crystal & symmetry & case & functional & remark & result & lab value \\
\hline
trigonal RhLiS$_2$ & P-3m1 & - & HSE & - & calculated electronic band gap 2.0 eV & - \\
orthorhombic AuY & Cmcm & - & HSE12 & - & volume per atom 24 Å³/atom & AuY (Pm-3m): volume 22.54 Å³/atom (diffraction) \\
cubic AlNiRuMn & F-43m & - & GGA-PBEsol & without LO-TO splitting & maximum zone-center phonon frequency (no LO-TO splitting) 330 cm^-1 & - \\
tetragonal Pb$_2$W$_4$La$_2$SiGeC$_2$ & I4mm & - & MACE-MPA-0 (machine-learned potential) & - & compression modulus 152 GPa & - \\
trigonal PbHfSe$_3$Te & P3m1 & (0001) in-plane biaxial strain of +2.4%, no out-of-plane cell relaxation & r²SCAN+D3(BJ) & without LO-TO splitting & maximum zone-center phonon frequency (no LO-TO splitting) 194 cm^-1 & - \\
monoclinic FeCaOS & P2$_1$ & biaxially strained by +1.2% in the (100) plane & HISS & - & calculated electronic band gap 4.0 eV & unstrained FeCaOS (polar hexagonal layered, CaZnOS type, P63mc): band gap 1.43 eV (powder, diffuse reflectance UV-visible spectroscopy) \\
tetragonal Ag$_2$SrP$_4$ & I4/mmm & lattice parameters set to SrPd$_2$P$_4$ values & HSE & - & electronic density of states near the Fermi level (within about 0.2 eV) 0.299 states/eV per atom & - \\
MgAg2SiSe4 & I-42m & - & GGA-PBEsol & - & volume per atom 25 Å³/atom & - \\
monoclinic Ge$_3$O$_4$ & P2$_1$/c & - & r²SCAN+rVV10 & - & b 4.490 Å; c 5.310 Å; density ρ 5.250 g/cm3; avg. NN distance r$_{NN}$ 1.885 Å; interaxial angle β in the conventional cell 94.21 °; minimum first-shell distance around Ge 1.881 Å & - \\
rhombohedral Cd$_4$SnSe$_2$Te$_3$ & R3m & - & r²SCAN & - & electronic density of states near the Fermi level (within about 0.2 eV) 0.129 states/eV per atom & - \\
NiAl3 & Cmcm & - & HSE & - & calculated electronic band gap 0.0 eV & NiAl3 (Pnma): band gap 0 eV (metallic, no gap) \\
tetragonal SnCaS$_2$ & P4/nmm & initial space group: Pmn21 & vdW-DF3-opt2 & - & relative energy vs. the P21/m polymorph 0.00 meV atom⁻¹ & - \\
AlInGa2N2As2 & Pm & - & GGA-PBEsol & - & estimated Vickers hardness (empirical correlation) 7.355 GPa; longitudinal wave speed c$_L$ in a polycrystal 5.514 km s⁻¹; isotropic aggregate V$_S$ 2.965 km s⁻¹; θ$_D$ from elastic constants 381.8 K & - \\
HfPdCuSi2 & I-4m2 & - & GGA-PBEsol & - & volume per atom 15 Å³/atom & - \\
AgGaSe2 & P-4m2 & +0.8% uniaxial strain along [110] & MS0 & - & volume per atom 25 Å³/atom & unstrained AgGaSe2 (I-42d): volume 24.42 Å³/atom (diffraction) \\
orthorhombic Zr$_3$SiSe & Cmcm & - & GGA-PBEsol & - & formation enthalpy -0.9 eV/atom & - \\